DFT results

Calculations on PtNiGe2 (Pmn21) with r2SCAN yield a volume per atom of 15.0 Å³ per atom. With PBE, we obtain for ScInN2 (R-3m) a volume per atom of 12.3 Å³ per atom. Calculations on Cs2HfPCl (P-6m2) with PBEsol yield a volume per atom of 38.4 Å³ per atom. Calculations on cubic calcium zirconium trioxide (No. 221) (at 3 GPa) with rigid-ion Morse (force field) yield a volume per atom of 13.8 Å³ per atom. In the lab, CaZrO3 (Pm-3m) at ambient pressure shows a volume of 12.99 Å³/atom (diffraction). With PET-MAD-S 1.6 (machine-learned potential), we obtain for ordered In0.25Ga0.5Al0.25Sb0.5As0.5 (No. 8) (at 0.5 GPa) a volume per atom of 27.1 Å³ per atom. With PBE, we obtain for In2Ga2AlN5 (C2221) a volume per atom of 13.1 Å³ per atom. Calculations on Se (elemental selenium) (No. 152) (-0.8% biaxial strain in the (0001) plane) with PBE+D3(BJ) yield a volume per atom of 24.2 Å³ per atom. In experiments on unstrained Se (P3121), the volume is 27.26 Å³/atom (diffraction). Calculations on ordered In0.125Ga0.25Al0.625N (No. 111) (-1% biaxial strain in the (001) plane) with PBE yield a volume per atom of 11.4 Å³ per atom. Calculations on HfSiO4 (hafnium(IV) silicate) (No. 65) with MACE-MPA-0 (machine-learned potential) yield a volume per atom of 10.2 Å³ per atom. Experiment gives HfSiO4 (I41/amd) a volume of 10.73 Å³/atom (diffraction). With MEAM (force field), we obtain for PtNi (No. 156) a volume per atom of 13.2 Å³ per atom. With rev-vdW-DF2, we obtain for Si2SeCTe5 (No. 156) (at 2 GPa) a volume per atom of 23.5 Å³ per atom. With PBEsol, we obtain for Cs2NaLaCl6 (cesium sodium lanthanum chloride) (No. 123) a volume per atom of 32.8 Å³ per atom. With MEAM (force field), we obtain for MnFeCoNi5 (Pmm2) (-0.5% biaxial strain in the (001) plane) a volume per atom of 11.2 Å³ per atom. Calculations on Ga2AgLiSi2 (No. 164) (at 3 GPa) with PBE yield a volume per atom of 16.8 Å³ per atom. With PET-OMat-S (machine-learned potential), we obtain for GeHf5N8 (I-4) (-0.75% biaxial strain in the (001) plane) a volume per atom of 14.7 Å³ per atom. Calculations on ordered Mg0.5Zn0.5Ga2O4 (No. 216) with SevenNet-0 (machine-learned potential) yield a volume per atom of 10.8 Å³ per atom. With PET-OMat-S (machine-learned potential), we obtain for SnTi3 (No. 221) a volume per atom of 18.0 Å³ per atom. Calculations on PbInPt (No. 74) with PET-OMat-S (machine-learned potential) yield a volume per atom of 23.3 Å³ per atom. With LDA, we obtain for ordered Zr0.25Hf0.5Ti0.25S2 (No. 21) (+3% uniaxial strain along [001]) a volume per atom of 20.8 Å³ per atom. Calculations on Al2TaNbO8 (Pnc2) (+1.5% biaxial strain in the (100) plane) with MACE-MPA-0 (machine-learned potential) yield a volume per atom of 10.6 Å³ per atom. With PBE, we obtain for HgZnS2 (R3m) (at 4 GPa) a volume per atom of 22.0 Å³ per atom. With optB88-vdW, we obtain for ZrTi2N3 (Immm) (-2% uniaxial strain along [010]) a volume per atom of 10.5 Å³ per atom. With PBE, we obtain for Na2K2OI2 (No. 139) a volume per atom of 32.4 Å³ per atom. With LDA, we obtain for Li2SbNbO6 (No. 148) a volume per atom of 10.2 Å³ per atom. Calculations on Ti2ZrPb3O9 (No. 99) (+2% biaxial strain in the (001) plane) with PBEsol yield a volume per atom of 13.3 Å³ per atom. With PET-OMat-S (machine-learned potential), we obtain for FeB-type titanium monosilicide a volume per atom of 14.9 Å³ per atom. With AM05, we obtain for γ′-Co3Ti a volume per atom of 11.1 Å³ per atom. In the lab, it shows a volume of 11.80 Å³/atom (diffraction). With PET-OMat-S (machine-learned potential), we obtain for BaSrMgReO6 (F-43m) a volume per atom of 13.2 Å³ per atom. With PET-OMAD-S (machine-learned potential), we obtain for TiFeLa2S6 (No. 225) a volume per atom of 18.9 Å³ per atom. Calculations on Al2GaLa2As (No. 44) with PET-OMat-S (machine-learned potential) yield a volume per atom of 23.9 Å³ per atom. With r2SCAN, we obtain for Ba3MgNb2O9 (barium magnesium niobium oxide) (No. 164) a volume per atom of 13.7 Å³ per atom. Experimentally, it has a volume of 13.65 Å³/atom (diffraction). With PET-OMAD-S (machine-learned potential), we obtain for ScCu3Se3 (R-3) (+1.5% biaxial strain in the (0001) plane) a volume per atom of 18.2 Å³ per atom.